Calculated properties

At the PBEsol level, CaMgHg2As2 (calcium magnesium mercury arsenide) [#1] shows a volume of 23.8 Å³ per atom.
At the r²SCAN+rVV10 level, CdSn2S3 (cadmium tin sulfide) [#139] shows a volume of 23.2 Å³ per atom.
At the r2SCAN level, Mg3TaTi2Os6 intermetallic [#65] shows a volume of 15.0 Å³ per atom.
At the r2SCAN level, Au4CuGa intermetallic [#65] shows a volume of 16.1 Å³ per atom.
At the HSEsol level, Sr3LaIn4 intermetallic [#123] shows a volume of 31.7 Å³ per atom.
According to r2SCAN, EuPt2 [Fd-3m] has a volume of 19.3 Å³ per atom. Experimentally, EuPt2 (Fd-3m) has a volume of 18.59 Å³/atom (diffraction).
At the LDA level, TiSbSe4 [#12] shows a volume of 22.8 Å³ per atom.
At the BEEF-vdW level, Sb2Te2Se [Cm] shows a volume of 33.6 Å³ per atom. Experimentally, Sb2Te2Se (R-3m) has a volume of 30.32 Å³/atom (302 K, diffraction).